Ta3Co5 in Cmmm, -1.2% axial strain in the [010] direction by DFT (r2SCAN) -> density of states within about 0.2 eV of the Fermi level 0.860 states/eV per atom, energy relative to the unstrained cell 1.426 meV/atom, uniaxial stress, positive in tension -2.703 GPa
VPt3 in P63/mmc by hybrid DFT (HSE06) (remark: doubtful: the run may have ended in a false, metastable or unconverged electronic or spin state) -> energy of formation -0.58 eV/atom; vs experiment: VPt3 (I4/mmm): formation enthalpy -110 kJ/mol (direct synthesis calorimetry at 1473 K)